DFT results

Within PBE, Rh3 Te4 (110) (space group C2/m, no. 12) (7.6 Å thick film) (remark: doubtful: it includes the strain energy of another functional's geometry) is found to have a surface energy σ of 0.54 J/m2.

The (111) surface of MoIr3 (space group Pm-3m) (4.4 Å film) was studied in PBEsol, where its E_vac − E_F equals 5.27 eV.

Within PBE, Co1 Fe1 (space group Cmmm, no. 65) is found to have a density of electronic states g(E) within roughly 0.2 eV on either side of the Fermi level of 0.811 states/eV per atom, an average electron speed at the Fermi level of 3.825 10⁵ m/s, a spin polarisation in the vicinity of the Fermi level of -63.37 % and a highest spin moment of any atom of 2.588 Bohr magnetons. In the lab, Fe0.5Co0.5 (alloy) shows an ordered moment of 2.9 μB (for Fe, neutron diffraction).

A (010) thin film of Mo1 Ti1 (approximately 12 Å thick, {110} in cubic notation) was studied in LDA, where its density of electronic states g(E) within roughly 0.2 eV on either side of the Fermi level equals 1.238 states/eV per atom.

Within PET-MAD-S 1.6 (machine-learned potential), Hg2 La1 Mg1 (space group Fm3̄m, no. 225) is found to have a V/N of 25.1 Å³/atom.

A sheet of As2Se3 (space group P21/c) (2 layers) was studied in PBE+D4, where its theoretical minimum direct energy gap equals 1.287 eV. In the lab, bulk As2Se3 (phase not stated) shows a smallest direct gap of 2.2 eV (single crystal, optical absorption and photoconduction).

Within MACE-MPA-0 (machine-learned potential), δ-tungsten mononitride (space group P6̄m2, no. 187) is found to have a V/N of 9.8 Å³/atom. Measurements on it find a volume of 10.23 Å³/atom (diffraction).

ordered Zn₀.₅Cd₀.₅O (110) (space group P4/mmm, no. 123) (9.0 Å thick film) was studied in LDA+U (remark: doubtful: it includes the strain energy of another functional's geometry), where its surface energy σ equals 0.62 J/m2.

Within PET-OMat-S (machine-learned potential), Ti4Ni4GeSi3 (space group Pm) is found to have a heat of formation of -0.78 eV atom⁻¹.

A sheet of WMoS4 (space group Cm) (1 layer) was studied in PBE0@PBE, where its theoretical minimum direct energy gap equals 3.025 eV. Experimentally, bulk WMoS4 (alloy, P63/mmc) has a smallest direct gap of 1.85 eV (photoluminescence).

Pb1 Se2 Sn1 (112̄0) (space group R3̄m, no. 166) (6.4 Å thick film) was studied in PBEsol, where its avg. NN distance r_NN equals 2.885 Å, its slab thickness between the outermost nuclei equals 4.077 Å and its min. internuclear distance equals 2.828 Å.

Within optB86b-vdW, a sheet of 1T-VTe2 (space group P-3m1) (5 layers) is found to have a net spin moment of 0.18 μ_B/atom.

Within PBEsol, Al6 Fe1 Mo1 (010) (space group C2/m, no. 12) (3.6 Å thick film) (remark: doubtful) is found to have a theoretical band gap E_g of 0.00 eV.

C1 N2 Zr3 (001) (space group I4/mmm, no. 139) (14.0 Å thick film) was studied in PET-OMat-S (machine-learned potential), where its surface energy σ equals 0.97 J/m2.

A neutral vacancy on the selenium sublattice in Pb3 S2 Se1 (space group P3̄m1, no. 164) (supercell size: 36 atoms, reference: pure elements) was studied in PBEsol, where its E_form equals 2.07 eV.

As3 Ga2 In3 P2 (space group R3m, no. 160) was studied in PET-OMat-S (machine-learned potential), where its bulk modulus equals 55 GPa.

Within MACE-MPA-0 (machine-learned potential), ordered GeTe₀.₂₅S₀.₇₅ (space group R3m, no. 160) is found to have a c44 of 5.73 GPa, a max. Γ phonon freq. (computed cell) of 268.5 cm⁻¹, a Poisson's ratio ν_H in the Hill approximation of 0.288, a polycrystalline longitudinal elastic wave velocity v_l of 2.545 km s⁻¹, a transverse sound velocity v_t of the polycrystalline aggregate of 1.389 km s⁻¹ and a Debye temperature Θ_D from the average sound velocity of 156.8 K.

Within HSE06@PBE, C2 Si1 Zr1 (112̄0) (space group P3m1, no. 156) (8.2 Å thick film) (remark: doubtful: the cells may differ in a second way, such as a distortion that only some of them made, so their differences needn't come from the stated change) is found to have an electron affinity of 2.79 eV.

Within PBEsol, Sc3AlN4 (space group Pm-3m) is found to have a density of 4.280 g/cm³, an avg. NN distance r_NN of 2.194 Å, a cell length a of 4.389 Å, an average nearest-neighbor distance around Sc (CN = 6) of 2.194 Å and an average nearest-neighbor distance around Al (CN = 6) of 2.194 Å.

Within r2SCAN, Cu1 Ni3 Sn2 (112̄0) (space group P6̄m2, no. 187) (6.5 Å thick film) (remark: doubtful: it includes the strain energy of another functional's geometry) is found to have a surface energy σ of 1.09 J/m2.

Within LDA, a sheet of SnSSe (space group Cm) (2 layers) is found to have a theoretical minimum direct energy gap of 0.750 eV.

Within r2SCAN, ordered Al₀.₇₅Ga₀.₂₅As (space group P4̄3m, no. 215) is found to have a theoretical band gap E_g of 1.53 eV. In experiments on Al0.75Ga0.25As (alloy, F-43m), the band gap is 2.0 eV (300 K, indirect, Schottky barrier photoresponse).

Within PBE+D3, neutral zinc on the mercury site in Hg1 Se1 Te2 Zn2 (space group P3m1, no. 156) (supercell size: 24 atoms, reference: pure elements) (remark: doubtful: it includes the strain energy of another functional's geometry) is found to have an E_form of -1.01 eV.

A neutral single vacancy (site 1 of 2) in 4H-copper (space group P6₃/mmc, no. 194) (supercell size: 36 atoms) was studied in PBEsol, where its average displacement of first-nearest-neighbor atoms away from the defect site equals -0.025 Å and its largest atomic shift in the host crystal equals 0.029 Å.

Within PBEsol, Al1 Cr3 Ga1 Mn1 (space group P4mm, no. 99) is found to have a theoretical band gap E_g of 0.00 eV.

Within PBEsol, a neutral vacancy on the copper sublattice (12-fold site) in Ag1 Al5 Cu4 (space group C2/m, no. 12) (supercell size: 30 atoms) is found to have a density of electronic states g(E) within roughly 0.4 eV on either side of the Fermi level of 0.221 states/eV per atom.

A two-dimensional (2D) nanosheet of 2H-WSSe (N = 2 layers) was studied in LDA, where its direction-averaged hole mass m_h (harmonic mean) equals 1.122 m0.

Within HSEsol, bismuth selenoiodide (010) (space group Pnma, no. 62) (4.2 Å thick film) is found to have an electron affinity of 3.86 eV. Measurements on BiSeI (Pnma) find an electron affinity of 4.1 eV (film, UPS ionisation energy minus the measured optical gap).

A two-dimensional (2D) nanosheet of Cl3 Ga4 N3 (space group Cm, no. 8) (layer count 1) was studied in PBE+D3(BJ), where its theoretical minimum direct energy gap equals 2.238 eV.

Within r2SCAN, Mg2 O3 Zn1 (001) (space group Immm, no. 71) (9.1 Å thick film) is found to have a surface energy σ of 2.33 J/m2.

FeSi-type osmium monosilicide (001) (9.5 Å thick film) was studied in r2SCAN (remark: doubtful: it includes the strain energy of another functional's geometry), where its surface energy σ equals 2.92 J/m2.

Ge3 Si1 Sn2 (112̄0) (space group P3m1, no. 156) (8.4-Å-thick slab passivated with hydrogen) was studied in PBEsol, where its electron affinity equals 3.63 eV.